Simulation summary

Within HSE, SrGa2O4 (strontium gallate) (No. 173) (temperature: 300) is found to have a lattice thermal conductivity along c at 300 K by the Boltzmann equation in HSE06 of 1.04 W/(m K).

monticellite (calcium magnesium orthosilicate) (temperature: 300) was studied in HSE, where its lattice thermal conductivity along c at 300 K by the Boltzmann equation in HSE06 equals 6.69 W/(m K). As measured, it has a thermal conductivity of 3.31 W/(m K) (polycrystal, 98.3% dense, 308 K, steady state on a machined disk).

Within HSE, spinel tin(IV) nitride (No. 227) (temperature: 300) is found to have a lattice thermal conductivity along c at 300 K by the Boltzmann equation in HSE06 of 45.16 W/(m K).

PdSeO4 (palladium selenate) (No. 15) (temperature: 300) was studied in HSE, where its lattice thermal conductivity along c at 300 K by the Boltzmann equation in HSE06 equals 7.55 W/(m K).

Within HSE06+D3, silver mercury indium telluride (AgHg2InTe4) (No. 121) (temperature: 300) is found to have a lattice thermal conductivity along c at 300 K by the Boltzmann equation in HSE06 of 0.80 W/(m K).

Within HSE06+D3, strontium lead oxide (SrPbO2) (No. 11) (temperature: 300) is found to have a lattice thermal conductivity along c at 300 K by the Boltzmann equation in HSE06 of 1.65 W/(m K).

Within HSE, wolframite-type scandium tantalate (temperature: 300) is found to have a lattice thermal conductivity along c at 300 K by the Boltzmann equation in HSE06 of 12.04 W/(m K).

Within HSE, TiSn2O4 (P42/mbc) (temperature: 300) is found to have a lattice thermal conductivity along c at 300 K by the Boltzmann equation in HSE06 of 4.55 W/(m K).

Within HSE, Al5Sb3Te3 (No. 25) (temperature: 300) is found to have a lattice thermal conductivity along c at 300 K by the Boltzmann equation in HSE06 of 6.96 W/(m K).

barium bismuth oxide (Ba4Bi2O) (No. 107) (temperature: 300) was studied in HSE, where its lattice thermal conductivity along c at 300 K by the Boltzmann equation in HSE06 equals 0.68 W/(m K).

Within HSE, chalcopyrite MgSiAs2 (I-42d) (temperature: 300) is found to have a lattice thermal conductivity along c at 300 K by the Boltzmann equation in HSE06 of 19.90 W/(m K).

Within HSE, Cu2SiTe2S (No. 36) (temperature: 300) is found to have a lattice thermal conductivity along c at 300 K by the Boltzmann equation in HSE06 of 4.26 W/(m K).

palladium vanadium oxide (PdV2O6) (No. 2) (temperature: 300) was studied in HSE, where its lattice thermal conductivity along c at 300 K by the Boltzmann equation in HSE06 equals 6.16 W/(m K).

chalcopyrite copper gallium telluride (temperature: 300) was studied in HSE06+D3, where its lattice thermal conductivity along c at 300 K by the Boltzmann equation in HSE06 equals 14.55 W/(m K). As measured, CuGaTe2 (I-42d) has a thermal conductivity of 6.4 W/(m K) (chalcopyrite).

Within HSE, Ca2Sn (dicalcium stannide) (No. 62) (temperature: 300) is found to have a lattice thermal conductivity along c at 300 K by the Boltzmann equation in HSE06 of 1.37 W/(m K).

SrCa3O4 (C2/m) (temperature: 300) was studied in HSE, where its lattice thermal conductivity along c at 300 K by the Boltzmann equation in HSE06 equals 6.28 W/(m K).